{"formula": "L12 Ni3Fe", "case": "ε_[110] = -2%, uniaxial", "xc": "PBEsol", "average volume per atom [Å³ per atom]": 10.5, "lab value": "unstrained Ni3Fe (Pm-3m): volume 11.14 Å³/atom (diffraction)"}
{"formula": "lanthanum tantalum oxide LaTaO4", "sg": "Cmc2_1", "case": "-1.2% biaxial strain parallel to (010)", "xc": "PET-MAD-S 1.6 (machine-learned potential)", "average volume per atom [Å³ per atom]": 13.4, "lab value": "unstrained LaTaO4 (Cmc21): volume 13.63 Å³/atom (diffraction)"}
{"formula": "zinc mercury sulfide ZnHg3S4", "sg": "R3m", "xc": "MACE-MPA-0 (machine-learned potential)", "average volume per atom [Å³ per atom]": 25.3}
{"formula": "Mo2RuNi", "sg": "Cmmm", "xc": "PBEsol", "average volume per atom [Å³ per atom]": 13.6}
{"formula": "Ti-Nb-Ni-Zn compound TiNbNi2Zn2", "sg": "P-3m1", "xc": "MS0", "average volume per atom [Å³ per atom]": 13.2}
{"formula": "strontium scandium ruthenium oxide Sr2ScRuO6", "sg": "Fm-3m", "xc": "LDA", "remark": "not the ground state; doubtful", "average volume per atom [Å³ per atom]": 12.2}
{"formula": "Mg-Sc-Zn compound MgScZn", "sg": "P-62m", "xc": "PBEsol", "average volume per atom [Å³ per atom]": 19.3}
{"formula": "scandium nickel silicide Sc2Ni2Si", "sg": "Immm", "case": "-1.5% biaxial strain parallel to (001)", "xc": "SevenNet-l3i5 (machine-learned potential)", "average volume per atom [Å³ per atom]": 15.3}